crystal & symmetry & system & observed & theory & remark & V/N [Å^3/atom] \\
\hline
InGa3Al2N6 & R3 & -1% biaxial strain in the (11-20) plane & - & r²SCAN & - & 11.5 \\
HfTiSn$_4$Al$_6$ & I$\bar{4}$2m & - & - & r²SCAN+D3(BJ)-ATM & - & 19.5 \\
Fe$_3$Rh$_4$Si & I4/mmm & - & - & PET-OMat-S (machine-learned potential) & - & 13.3 \\
Ga3BP4 & I-42m & Fmm2 order & - & r²SCAN & - & 17.8 \\
rhombohedral BaBiO$_3$ & - & -1% uniaxial strain along [0001] & unstrained BaBiO3 (R-3): volume = 16.52 Å³/atom (diffraction) & HSE & - & 16.4 \\
Ru$_2$NiCuAl$_2$ & P4mm & +0.5% uniaxial strain along [100] & - & MACE-MPA-0 (machine-learned potential) & - & 12.9 \\
Y$_4$Pt$_3$Ga & Pmm2 & +1% biaxial strain in the (001) plane & - & r²SCAN & - & 22.7 \\
MnFe$_5$CoGe & P2/m & +2% biaxial strain in the (100) plane & - & GGA-PBEsol & - & 11.4 \\
Cr$_2$CoGe & F$\bar{4}$3m & - & - & LDA & doubtful & 11.2 \\
Nb6Mg3Ag & Amm2 & - & - & HSEsol+SOC & - & 18.5 \\
TiNi$_2$Ga & P4/mmm & +1.6% biaxial strain in the (001) plane & unstrained TiNi2Ga (Fm-3m): volume = 12.71 Å³/atom (diffraction) & GGA-PBEsol & - & 12.8 \\
ordered Cd$_{0.375}$Zn$_{0.625}$Te & R3m & - & - & PBEsol+D3(BJ) & - & 29.8 \\